DFT results

- Sn2Al2FeMn (space group P-4m2, No. 115): PBEsol net magnetic moment μ 0.4 Bohr magnetons per atom
- GeSb2Te4 (GST-124) (space group R-3m, No. 166), (10-10) plane strained biaxially by +0.5%: PBEsol calculated VBM–CBM gap 0.0 eV
- Cu4OS (space group P-43m, No. 215), -1% strain applied along the [111] axis: HSE06 calculated minimum direct band gap 2.397 eV
- t-hafnium dioxide, (001) plane strained biaxially by +0.8%: PBEsol (remark: without LO-TO splitting) ω_max(Γ) 658 1/cm; vs lab value: unstrained HfO2 (P21/c): highest zone-centre phonon 773 cm⁻¹ (Raman scattering)
- ZrTiO4 (zirconium titanate) (space group P-4m2, No. 115), P = 2 GPa: PET-OMAD-S (machine-learned potential) average volume per atom 10 Å^3/atom
- C11b PdZr2: optB88-vdW electronic DOS in a window of about ±0.2 eV centered on the Fermi energy 0.724 states/eV per atom, average vF 4.032 10⁵ m/s, GH 47.45 GPa, isotropic Young's modulus in the Voigt–Reuss–Hill (VRH) scheme 126.7 GPa, single-crystal elastic constant C11 195.7 GPa, single-crystal elastic constant C12 93.68 GPa
- YCuAs2 (space group P4/nmm): revTPSS average volume per atom 18 Å^3/atom; vs lab value: volume 18.67 Å³/atom (293 K, diffraction)
- HgYCsSe3 (space group Cmcm, No. 63), (001) plane strained biaxially by +2%: LDA electron band mass 0.20 m_e
- Cr4AlCuS8 (space group F-43m, No. 216): MACE-MPA-0 (machine-learned potential) average volume per atom 18 Å^3/atom
- L12 PtFe3, -2% strain applied along the [001] axis: LDA electronic DOS in a window of about ±0.2 eV centered on the Fermi energy 1.384 states/eV per atom, spin polarisation of the electronic states near the Fermi level -12.57 %, largest on-site spin moment 2.380 μB; vs lab value: unstrained PtFe3 (Pm-3m): ordered moment 2.7 μB (for Fe)
- Al4TeSeS2 (space group P3m1, No. 156): rVV10 lowest optical-branch frequency at the BZ center (negative for an imaginary mode) 22.64 1/cm
- SnCdO2 (space group P4mm, No. 99): LDA average volume per atom 16 Å^3/atom
- TiSi3O8 (space group R-3m), -2.25% biaxial strain in the (11-20) plane, other dimensions held: PBEsol orientationally averaged effective hole mass (harmonic average) 1.984 m_e, E(ε) − E(0) -8.197 meV atom⁻¹, avg. in-plane stress (+ = tension) 0.505 GPa
- CsTaS3 (space group P63mc): r²SCAN calculated VBM–CBM gap 0.7 eV
- Ga4PAs2Sb (space group Amm2): GFN1-xTB (tight binding) average volume per atom 25 Å^3/atom
- SnGe4Se5 (space group Cm, No. 8), (001) plane strained biaxially by -1%: PBEsol average volume per atom 23 Å^3/atom
- Bi2RuFeO6 (space group R3): SevenNet-0 (machine-learned potential) single-crystal elastic constant C44 30.64 GPa
- TiIrBr6 (space group C2/c): PBE+rVV10L (remark: doubtful: it includes the strain energy of another functional's geometry) formation energy -0.9 eV/atom
- Zn2PH (space group P-6m2): PBEsol average volume per atom 16 Å^3/atom
- lonsdaleite elemental silicon: r²SCAN GH 67.94 GPa, isotropic Young's modulus in the Voigt–Reuss–Hill (VRH) scheme 165.2 GPa, single-crystal elastic constant C11 198.9 GPa, single-crystal elastic constant C12 52.99 GPa, single-crystal elastic constant C13 35.44 GPa; vs lab value: Si (Fd-3m): shear modulus 64.1 GPa, Young's modulus 165 GPa (bulk)
- Sr2BaO3 (space group P-3m1, No. 164), P-3m1 site ordering, fraction of unlike pairs = 33%: PBEsol calculated VBM–CBM gap 2.7 eV
- Eu6Mg23C (space group Fm-3m, No. 225): PBE+U unit-cell edge length a 14.71 angstrom
- ZnCuO2 (space group P-6m2, No. 187): r²SCAN (remark: doubtful) largest on-site spin moment 0.625 μB
- AlGa3P4 (space group Pmm2, No. 25), -3% strain applied along the [001] axis: HSE06@PBE calculated VBM–CBM gap 1.9 eV
- ZnCdSn2O4 (space group P4/mmm, No. 123): PBEsol average volume per atom 14 Å^3/atom
- WSSe, ultrathin sheet, biaxial strain ε∥ = +1.5%: HSE06 calculated minimum direct band gap 2.104 eV
- Cr2WTaP4 (space group Amm2, No. 38), P = 3 GPa: rev-vdW-DF2 electronic DOS in a window of about ±0.2 eV centered on the Fermi energy 0.440 states/eV per atom
- MoReO6 (space group P4/mnc, No. 128): r²SCAN+rVV10 (remark: doubtful: the cells may differ in a second way, such as a distortion that only some of them made, so their differences needn't come from the stated change) total energy with respect to the P4212-ordered phase -2.580 meV atom⁻¹
- YScAl2O6 (space group P-3m1), +1.2% biaxial strain in the (10-10) plane: r²SCAN unit cell dimension c 11.62 angstrom, density 4.212 g/cm^3, average nearest-neighbor distance 1.928 angstrom, d_min(Y–first shell) 2.227 angstrom, longest Y–X distance (X = first-shell neighbor) 2.236 angstrom, strain along the (10-10) plane normal -1.149 %
- MoWO6, ultrathin sheet, biaxial strain ε∥ = -3%: HSE06 calculated minimum direct band gap 2.079 eV
- FeCo2CSn (space group P4/mmm), +1.5% biaxial strain in the (001) plane: PBE strain along the (001) plane normal -1.057 %
- HfSe2 (hafnium(IV) selenide), ultrathin sheet, keeping the TiSe2 lattice: WC (remark: doubtful) work function Φ 5.2 eV